{"formula": "Sn3PbGe4Si4", "sg": "Cm", "case": "-1% uniaxial strain along [010]", "xc": "PET-OMat-S (machine-learned potential)", "V/N [Å3/atom]": 27}
{"formula": "rhombohedral Ta₂CuAgO₆", "sg": "R32", "case": "ε_[0001] = +0.5%, uniaxial", "xc": "PBEsol", "avg. transverse strain ε_T [%]": -0.169}
{"formula": "trigonal NiPdFeMn", "sg": "P3m1", "xc": "PBEsol", "lattice parameter a [Å]": 2.550, "lattice constant c [Å]": 8.071, "crystallographic density D_x [g/cm3]": 10.08, "mean NN distance [Å]": 2.397}
{"formula": "tetragonal P₂O₂Te", "sg": "I4/mmm", "xc": "MACE-MPA-0 (machine-learned potential)", "V/N [Å3/atom]": 15}
{"formula": "tetragonal TaO₂ (tantalum dioxide)", "sg": "I4₁/amd", "xc": "LDA", "V/N [Å3/atom]": 11, "lab value": "TaO2 (I41/a): volume = 11.31 Å³/atom (diffraction)"}
{"formula": "tetragonal NbBa₂LaO₆", "sg": "P4/mmm", "xc": "LAK", "remark": "doubtful: it includes the strain energy of another functional's geometry", "formation energy [eV atom⁻¹]": -3.1}
{"formula": "rhombohedral Ga₂PBr", "sg": "R3m", "xc": "PBE+D3(BJ)", "remark": "without LO-TO splitting", "highest phonon wavenumber at q = 0 (without LO–TO splitting) [1/cm]": 384}
{"formula": "trigonal BiNa₃SbCl₉", "sg": "P3m1", "xc": "PET-MAD-S 1.6 (machine-learned potential)", "V/N [Å3/atom]": 34}
{"formula": "CdCuSb", "sg": "F-43m", "xc": "PET-OMat-S (machine-learned potential)", "shear modulus (VRH average) [GPa]": 26.24, "Young's modulus E in the Hill approximation [GPa]": 70.00, "elastic modulus C11 [GPa]": 103.0, "elastic modulus C12 [GPa]": 53.82, "elastic modulus C44 [GPa]": 27.42, "ν_H": 0.334}
{"formula": "tetragonal NbVSr₂O₆", "sg": "P4/mmm", "case": "ε_biax = -2.25% in the (001) plane", "xc": "PBE", "out-of-plane strain ε_⊥ for the (001) orientation [%]": 1.383}
{"formula": "wurtzite cuprous chloride", "sg": "P6₃mc", "case": "(0001) plane strained biaxially by +3%, remaining dimensions unchanged", "xc": "LDA", "lowest optical phonon frequency at Γ (imaginary shown as negative) [1/cm]": 38.15}
{"formula": "Pb2HfTiO6", "sg": "P4/mmm", "xc": "PBEsol", "remark": "doubtful", "average electron effective mass [m₀]": 0.26}
{"formula": "CrCdSTe", "sg": "P3m1", "xc": "r²SCAN", "magnetization M [μ_B/atom]": 1.0}
{"formula": "trigonal V₂HfC₂Si", "sg": "P3m1", "case": "ε_biax = -3.6% in the (0001) plane", "xc": "PBE", "out-of-plane strain ε_⊥ for the (0001) orientation [%]": 3.546}
{"formula": "SrCaO2", "sg": "R-3m", "case": "-2.4% uniaxial strain along [0001]", "xc": "MACE-MPA-0 (machine-learned potential)", "V/N [Å3/atom]": 16}
{"formula": "orthorhombic B₂NP", "sg": "Pmm2", "xc": "r²SCAN", "average electron effective mass [m₀]": 0.66}